* Mo5V3 (Im-3m, cubic), neutral molybdenum vacancy (next to 8 Mo), calculated in a cell of 32 atoms: r²SCAN mean radial shift ⟨Δr⟩ of the defect's first neighbours (negative if inward) -0.062 Å, displacement d_max of the most displaced host atom 0.062 Å
* Ga2Al2STe5 (P1, triclinic): HSE calculated band gap 0.8 eV
* Sn5Ge4Si3 (Cm, monoclinic), neutral silicon vacancy (next to 3 Ge and 1 Si), calculated in a cell of 36 atoms: r²SCAN mean radial shift ⟨Δr⟩ of the defect's first neighbours (negative if inward) -0.591 Å, displacement d_max of the most displaced host atom 2.433 Å
* WAs2 (C2/m, monoclinic), neutral tungsten-on-arsenic antisite (8-fold site), calculated in a cell of 36 atoms: GGA-PBEsol near-Fermi-level density of states (DOS, window half-width ≈ 0.4 eV) 0.464 states/eV per atom
* MAX-phase GaTi2N (10-10) surface, thickness t = 12.9 Å: r²SCAN workfunction 3.9 eV
* Ag2CuAl2 (Imm2), neutral Ag-on-Al antisite (next to 2 Ag, 6 Al and 4 Cu), 35-atom cell: BEEF-vdW near-Fermi-level density of states (DOS, window half-width ≈ 0.4 eV) 0.289 states/eV per atom
* CuSiO3 (Pmma, orthorhombic): M05 (remark: not the ground state; doubtful) calculated largest energy gap near the Fermi level 4.191 eV; vs experiment: CuSiO3 (dehydrated dioptase, R-3): band gap 3.52 eV (powder, 300 K, UV-VIS reflectance)
* NiSi2, thin (311)-oriented layer, approx. thickness 15 Å, Sn instead of the outermost Si: HSE workfunction 4.4 eV
* AgSr2 (110) surface (C2/m, monoclinic), thickness t = 12.0 Å: GGA-PBEsol surface formation energy 0.6 J/m²
* IrFe8 (110) surface (I4/mmm, tetragonal), thickness t = 12.1 Å: N12 (remark: doubtful: it includes the strain energy of another functional's geometry) surface formation energy 2.8 J/m²
* Tl2Sn2S3 (C2/c), In substituting for Sn, 1 in 8: MGGAC M_tot per cell 1.022 μB, max. atomic spin moment ms 0.348 μB
* CdZnO2 (Cmmm), In substituting for Cd, 1 in 8: HSE (remark: doubtful: it includes the strain energy of another functional's geometry) substitutional energy -0.6 eV
* T-NbYO4, rhenium on the niobium site, substitution level 1/8: r²SCAN a-axis length 5.196 Å, unit-cell edge length c 10.98 Å, ⟨dNN⟩ (dopant site, 4-fold coordination) 1.863 Å, relative change in volume per atom -0.123 %
* Ga7P4As3 (Imm2), Pb substituting for Ga (next to 3 As and 1 P), 1 in 14: HSE (remark: doubtful: it includes the strain energy of another functional's geometry) substitutional energy 2.4 eV
* CoFe3Mn (Cm, monoclinic): MACE-MPA-0 (machine-learned potential) ΔHf 0.0 eV/atom
* Au3Cu2In (Cmmm), (010) surface, 6.5 Å film: MACE-MPA-0 (machine-learned potential) surface formation energy 0.6 J/m²